When Na10CaPdSc4In2O16 [P-1] is calculated with r2SCAN+rVV10, the density is 4.11 g/cc, the decomposition energy ΔEd (compound minus competing phases) is 27 meV/atom and the crystal binding energy relative to isolated atoms is 4.94 eV atom⁻¹. When Ba2InNbO6 [Fm-3m] is calculated with r2SCAN with the gap of HSE06, with independent particles, the extinction coefficient k of the film at 193 nm is 1.05 and the film RI at 193 nm is 2.75. When K7Ba5Cu7O12 [Amm2] is calculated with Boltzmann equation in the hybrid HSE06, the relative coherence contribution to the lattice thermal conductivity at 300 K (HSE06) is 32 %, the lattice thermal conductivity anisotropy ratio κ_max/κ_min at 300 K (BTE, HSE06) is 1.23, the min. principal κL (300 K, BTE, HSE06) is 1.01 W/mK, the average frequency-normalised phonon broadening at 300 K at the HSE06 level is 5.9 % and the average lattice thermal conductivity at 300 K from the Boltzmann transport equation (HSE06) is 1.10 W/mK. When magnesium oxide [P63/mmc] is calculated with r2SCAN meta-GGA, the shear elastic modulus is 125 GPa and the modulus of elasticity is 300 GPa. When MgO (Fm-3m) is measured, the Young's modulus is 315 GPa (ceramic, 298 K, typical value). When MgO (rock salt, Fm-3m) is measured, the shear modulus is 130.3 GPa (single crystal, 300 K, Brillouin light scattering with XRD). When Sr2ReC2 [Pnma] is calculated with DFT (PBEsol), the average volume per atom is 20.3 Å^3/atom. When Gd2AsO2 [Cmce] is calculated with r2SCAN meta-GGA, the magnetic moment per atom is 0.00 μB per atom. When HgPt2Te3 (0001) [P-3m1] is calculated with r2SCAN+rVV10, the specific surface energy is 0.39 J/m2. We ran r2SCAN+rVV10 on orthorhombic zinc germanium nitride (120) and found that its specific surface energy is 2.08 J/m2. When LiBaP [P63/mmc] is calculated with r2SCAN+rVV10, the E_f is -1.12 eV atom⁻¹. We ran r2SCAN meta-GGA on ZnCoRhO4 (001) [Imma] (no spin) and found that its specific surface energy is 1.72 J/m2. We ran Boltzmann equation in PET-MAD, on a structure that the potential relaxed and DFT didn't on Be2BPN4 [Pmm2] (temperature: 300) and found that its relative coherence contribution to the lattice thermal conductivity at 300 K (BTE, machine-learned potential) is 0.17 %, its relative contribution of four-phonon processes to the scattering of heat-carrying modes at 300 K, from the Boltzmann transport equation with a machine-learned potential is 2.2 %, its phonon mean-free-path at a normalised accumulated thermal conductivity of 0.5 at 300 K (Peierls–Boltzmann equation, ML interatomic potential) is 144.7 nm, its lattice thermal conductivity κa at 300 K (Boltzmann transport, ML potential) is 307.61 W/mK, its κph,b (300 K, MLIP + BTE) is 169.23 W/mK and its κph ∥ c (300 K, BTE, ML potential) is 152.48 W/mK. We ran DD-r2SCANH on MgAl2SiN4 [Pnma] and found that its theoretical E_gap is 6.53 eV.